Calculated properties

According to PBEsol, a neutral O interstitial defect in ordered Hf0.5Ti0.5B (P21/m, #11) (supercell size: 32 atoms, reference: pure elements) (remark: doubtful: it includes the strain energy of another functional's geometry) has an energy of formation of -3.55 eV.
According to LAK, Zr substituting for Ti (site 3 of 3) in Ti4Nb3Al9 (P4/mmm) (1 in 8) (remark: doubtful: it includes the strain energy of another functional's geometry) has a substitutional energy of -0.07 eV.
At the PET-OMAD-S (machine-learned potential) level, ordered Cd0.2Zn0.8Te (R3m, #160) shows an enthalpy of formation of -0.39 eV/atom.
At the SevenNet-0 (machine-learned potential) level, PdNiSi (P3m1) (remark: without LO-TO splitting) shows a highest optical phonon frequency at Γ of 340 cm-1.
When GaP (F-43m) is measured, the band gap is 2.26 eV (cubic, 300 K). At the HSE06@PBE level, zincblende GaP shows a calculated energy gap of 2.30 eV.
At the HSEsol level, a two-dimensional (2D) nanosheet of VBiP2Br2 (Pm, #6) (2 layers thick) shows a calculated energy gap of 0.00 eV.
At the PBE+D3(BJ) level, a two-dimensional (2D) nanosheet of ordered GaSe0.5S0.5 (P-3m1, #164) (1L) shows an enthalpy of formation of -0.57 eV/atom.
Experiment gives bulk WPbO4 (I41/a) an optical gap of 3.8 eV (Urbach fit of room-temperature absorption edge). According to PBE0@PBE, the (001) surface of stolzite (WPbO4) (film thickness 14.9 Å) has a calculated direct gap E_g,dir of 5.195 eV.